Calculated properties

Q: What does DFT-r2SCAN give for Zr3ZnO (space group Cmcm, no. 63)?
A: The intrinsic resistivity at 300 K is 55 μΩ cm.

Task: estimate the DFT-PBEsol result for Ti3Al3C (space group Fd-3m, no. 227).
Answer: intrinsic resistivity at 300 K 122 μΩ cm

Task: estimate the DFT-r2SCAN result for Dy4Ni3Ir (space group Pmm2, no. 25).
Answer: intrinsic resistivity at 300 K 34 μΩ cm

Q: What does DFT-r2SCAN give for CaIr4Si3 (space group P4/mmm)?
A: The intrinsic resistivity at 300 K is 12 μΩ cm.

Task: estimate the DFT-r2SCAN result for YCu4P2 (space group P42/mnm, no. 136).
Answer: intrinsic resistivity at 300 K 17 μΩ cm

Q: What does DFT-r2SCAN give for Sc3Ni2In3 (space group P-62m)?
A: The intrinsic resistivity at 300 K is 33 μΩ cm.

Task: estimate the DFT-PBEsol result for Hf2ZnN (space group P63/mmc, no. 194).
Answer: intrinsic resistivity at 300 K 38 μΩ cm

Task: estimate the DFT-r2SCAN result for Ca2Cu7Al3 (space group P2/m).
Answer: intrinsic resistivity at 300 K 12 μΩ cm

Q: What does DFT-PBEsol give for Tb2PtAl4Si2 (space group I4/mmm)?
A: The intrinsic resistivity at 300 K is 24 μΩ cm.

Q: What does DFT-PBEsol give for Nb3B3C (space group Cmcm, no. 63)?
A: The intrinsic resistivity at 300 K is 24 μΩ cm.

Q: What does DFT-r2SCAN give for Ca2Zn5Ge (space group Cmcm, no. 63)?
A: The intrinsic resistivity at 300 K is 47 μΩ cm.

Task: estimate the DFT-r2SCAN result for V2Ru2Ge (space group R-3m, no. 166).
Answer: intrinsic resistivity at 300 K 18 μΩ cm

Q: What does DFT-r2SCAN give for cubic perovskite BaNbO3 (space group Pm-3m, no. 221)?
A: The intrinsic resistivity at 300 K is 10 μΩ cm.

Task: estimate the DFT-r2SCAN result for Li4Mg (space group R-3m, no. 166).
Answer: intrinsic resistivity at 300 K 9 μΩ cm

Experimentally, YIn3 (Pm-3m) has a resistivity of 8 μΩ cm (single crystal, 295 K, four-wire resistance).
Q: What does DFT-PBEsol give for AuCu3-type YIn3 (space group Pm-3m, no. 221)?
A: The intrinsic resistivity at 300 K is 13 μΩ cm.

Q: What does DFT-r2SCAN give for Y3ZrN4 (space group Cmmm, no. 65)?
A: The intrinsic resistivity at 300 K is 16 μΩ cm.

Task: estimate the DFT-r2SCAN result for Zr3TaC3N (space group R3m, no. 160).
Answer: intrinsic resistivity at 300 K 25 μΩ cm

Task: estimate the DFT-PBEsol result for Zr4AlN2 (space group Cmcm).
Answer: intrinsic resistivity at 300 K 36 μΩ cm

Q: What does DFT-r2SCAN give for Ca3YIn4 (space group Im-3m, no. 229)?
A: The intrinsic resistivity at 300 K is 19 μΩ cm.

Q: What does DFT-r2SCAN give for Cu4Zn3Ga2 (space group P4/mmm)?
A: The intrinsic resistivity at 300 K is 8 μΩ cm.

Task: estimate the DFT-PBEsol result for TaMoN (space group P4/nmm, no. 129).
Answer: intrinsic resistivity at 300 K 11 μΩ cm

Task: estimate the DFT-r2SCAN result for Sc5SbSe4 (space group Immm, no. 71).
Answer: intrinsic resistivity at 300 K 56 μΩ cm

Task: estimate the DFT-r2SCAN result for Sc4As3Se (space group Cmmm, no. 65).
Answer: intrinsic resistivity at 300 K 16 μΩ cm

Q: What does DFT-r2SCAN give for ErNi2P2 (space group I4/mmm, no. 139)?
A: The intrinsic resistivity at 300 K is 17 μΩ cm.

Q: What does DFT-r2SCAN give for niobium indium carbide MAX phase?
A: The intrinsic resistivity at 300 K is 24 μΩ cm.

Q: What does DFT-r2SCAN give for La3SiTe2 (space group Fddd, no. 70)?
A: The intrinsic resistivity at 300 K is 34 μΩ cm.

Task: estimate the DFT-r2SCAN result for Ca2Tl2N (space group P-3m1, no. 164).
Answer: intrinsic resistivity at 300 K 77 μΩ cm

Task: estimate the DFT-r2SCAN result for Hf6N5 (space group C2/m, no. 12).
Answer: intrinsic resistivity at 300 K 40 μΩ cm

Task: estimate the DFT-r2SCAN result for Ca3YPt4 (space group Pm, no. 6).
Answer: intrinsic resistivity at 300 K 12 μΩ cm

Task: estimate the DFT-r2SCAN result for TaGa3 (space group I4/mmm, no. 139).
Answer: intrinsic resistivity at 300 K 26 μΩ cm

Task: estimate the DFT-r2SCAN result for Ho3Cu4Ge4 (space group Immm).
Answer: intrinsic resistivity at 300 K 21 μΩ cm

Q: What does DFT-r2SCAN give for Nd3CuGa3 (space group C2/m, no. 12)?
A: The intrinsic resistivity at 300 K is 144 μΩ cm.